Simulation summary

Al2B3 [R-3m] | isotropic Eliashberg theory in r2SCAN | isotropic Migdal–Eliashberg critical temperature 2.4 K
orthorhombic RuGe [Pnma, No. 62], spin-orbit: if heavy | isotropic Eliashberg theory in r2SCAN | isotropic Migdal–Eliashberg critical temperature 0.3 K
YCBr [C2/m] | isotropic Eliashberg theory in r2SCAN | isotropic Migdal–Eliashberg critical temperature 6.1 K; vs observed: superconducting temperature = 5.04 K
orthorhombic Pd₄Si [Cmmm, No. 65] | isotropic Eliashberg theory in r2SCAN | isotropic Migdal–Eliashberg critical temperature 0.0 K
AlB2 [P6/mmm] | isotropic Eliashberg theory in r2SCAN | isotropic Migdal–Eliashberg critical temperature 2.7 K
mitrofanovite Pt₃Te₄, spin-orbit: if heavy | Eliashberg theory (on r2SCAN's linear response, with PBEsol's spin-orbit correction) | isotropic Migdal–Eliashberg critical temperature 0.0 K | T_c (anisotropic Eliashberg, r2SCAN, any SOC correction included) 0.0 K | electron-phonon coupling constant λ 0.31 | r2SCAN logarithmically averaged phonon energy ħω_log, with the spin-orbit coupling correction if any 10.0 meV | Sommerfeld coefficient γ (r2SCAN, SOC-corrected where applicable) 7.06 mJ/(mol K²) | λ⟨ω²⟩ (r2SCAN, with any SOC correction) 52 meV²
TiTa3 [Pm-3n], spin-orbit: if heavy | Eliashberg theory (on r2SCAN's linear response, with PBEsol's spin-orbit correction) | isotropic Migdal–Eliashberg critical temperature 4.2 K | T_c (anisotropic Eliashberg, r2SCAN, any SOC correction included) 4.6 K | electron-phonon coupling constant λ 0.76 | r2SCAN logarithmically averaged phonon energy ħω_log, with the spin-orbit coupling correction if any 11.7 meV | Sommerfeld coefficient γ (r2SCAN, SOC-corrected where applicable) 18.90 mJ/(mol K²) | intrinsic London penetration depth from r²SCAN, with any correction for spin-orbit coupling 86 nm
Nb6InSi [Pmna] | isotropic Eliashberg theory in r2SCAN | isotropic Migdal–Eliashberg critical temperature 19.8 K
tetragonal CaCu₂Si₂ [I4/mmm, No. 139] | isotropic Eliashberg theory in PBEsol | isotropic Migdal–Eliashberg critical temperature 0.0 K
monoclinic Nb₆C₅N [C2/m, No. 12] | isotropic Eliashberg theory in r2SCAN | isotropic Migdal–Eliashberg critical temperature 16.3 K
hexagonal NbAl₅ [P6̄2c, No. 190], spin-orbit: if heavy | isotropic Eliashberg theory in r2SCAN | isotropic Migdal–Eliashberg critical temperature 13.4 K
Ti9N8 [P-31m], spin-orbit: if heavy | isotropic Eliashberg theory in r2SCAN | isotropic Migdal–Eliashberg critical temperature 3.9 K
cubic NiZnAs [F4̄3m, No. 216], spin-orbit: if heavy | isotropic Eliashberg theory in r2SCAN | isotropic Migdal–Eliashberg critical temperature 3.8 K
orthorhombic TmTa₄B₁₀ [Cmmm, No. 65] | isotropic Eliashberg theory in r2SCAN | isotropic Migdal–Eliashberg critical temperature 2.6 K
tetragonal CuGa₂Al₂ [I4/mmm, No. 139], spin-orbit: if heavy | isotropic Eliashberg theory in r2SCAN | isotropic Migdal–Eliashberg critical temperature 1.3 K
monoclinic ScZr₃MoTc₇ [Cm, No. 8] | isotropic Eliashberg theory in r2SCAN | isotropic Migdal–Eliashberg critical temperature 15.5 K
Ti2MoZn [P4/mmm], spin-orbit: if heavy | isotropic Eliashberg theory in r2SCAN | isotropic Migdal–Eliashberg critical temperature 3.1 K
tetragonal Zr₂Nb₄Pb [I4/mmm, No. 139] | isotropic Eliashberg theory in r2SCAN | isotropic Migdal–Eliashberg critical temperature 7.1 K
rhombohedral Mg₂Cu₃Ge [R3̄m, No. 166] | isotropic Eliashberg theory in r2SCAN | isotropic Migdal–Eliashberg critical temperature 0.0 K
cubic La₃Al [Pm3̄m, No. 221] | isotropic Eliashberg theory in r2SCAN | isotropic Migdal–Eliashberg critical temperature 16.0 K; vs observed: superconducting temperature = 6.06 K (roughly, by heat capacity, on a single crystal)
Hf2Nb5Tc [Pmm2], spin-orbit: if heavy | Eliashberg theory (on r2SCAN's linear response, with PBEsol's spin-orbit correction) | isotropic Migdal–Eliashberg critical temperature 8.8 K | T_c (anisotropic Eliashberg, r2SCAN, any SOC correction included) 9.5 K | electron-phonon coupling constant λ 0.96 | r2SCAN logarithmically averaged phonon energy ħω_log, with the spin-orbit coupling correction if any 13.9 meV | Sommerfeld coefficient γ (r2SCAN, SOC-corrected where applicable) 39.26 mJ/(mol K²) | intrinsic London penetration depth from r²SCAN, with any correction for spin-orbit coupling 54 nm
tetragonal Nb₂Ge [I4/mcm, No. 140] | isotropic Eliashberg theory in r2SCAN | isotropic Migdal–Eliashberg critical temperature 5.3 K; vs observed: Nb2Ge (phase not stated): superconducting temperature = 1.9 K
In2SnTe3 [P-3m1], spin-orbit: if heavy | Eliashberg theory (on r2SCAN's linear response, with PBEsol's spin-orbit correction) | isotropic Migdal–Eliashberg critical temperature 4.7 K | T_c (anisotropic Eliashberg, r2SCAN, any SOC correction included) 4.7 K | electron-phonon coupling constant λ 0.94 | r2SCAN logarithmically averaged phonon energy ħω_log, with the spin-orbit coupling correction if any 7.6 meV | Sommerfeld coefficient γ (r2SCAN, SOC-corrected where applicable) 12.29 mJ/(mol K²) | intrinsic London penetration depth from r²SCAN, with any correction for spin-orbit coupling 65 nm
rhombohedral Ca₂Mg₃In [R3̄m, No. 166] | isotropic Eliashberg theory in r2SCAN | isotropic Migdal–Eliashberg critical temperature 0.0 K